First-principles data

- MgZrO3 (magnesium zirconate) in Cm, -1.2% biaxial strain in the (001) plane: CHGNet 0.3.0 (machine-learned potential) V/N 12.4 Å3/atom
- IrSnO4 in Cmmm: DFT-PBE V/N 11.9 Å3/atom
- Fe2CoNi in Cm: DFT-PBE V/N 11.3 Å3/atom
- KBiF6 (potassium hexafluorobismuthate) in P42/mcm, at 8 GPa: PET-OMat-S (machine-learned potential) V/N 15.1 Å3/atom [experiment: KBiF6 (P-4c2) at ambient pressure: volume 17.33 Å³/atom (diffraction)]
- GeSi2 in Cm, +1.5% uniaxial strain along [001]: PET-OMat-S (machine-learned potential) V/N 21.6 Å3/atom
- Hf2ZrTiS8 in I-4: DFT-PBEsol V/N 19.7 Å3/atom
- NaLiAg2In4S8 in C2, +1.5% biaxial strain in the (001) plane: DFT-r2SCAN V/N 25.1 Å3/atom
- CdHfNSb in P3m1: PET-OMat-S (machine-learned potential) V/N 25.1 Å3/atom
- Zn2SeTe in R3m: DFT-PBEsol V/N 25.2 Å3/atom
- SnSi9C2 in Cm, -3% uniaxial strain along [010]: DFT (LDA) V/N 16.7 Å3/atom
- B7N2P3As2 in Imm2: GFN1-xTB (tight binding) V/N 10.5 Å3/atom
- Na3V6N11 in P4bm, +2.4% biaxial strain in the (100) plane: PET-MAD-S 1.6 (machine-learned potential) V/N 14.6 Å3/atom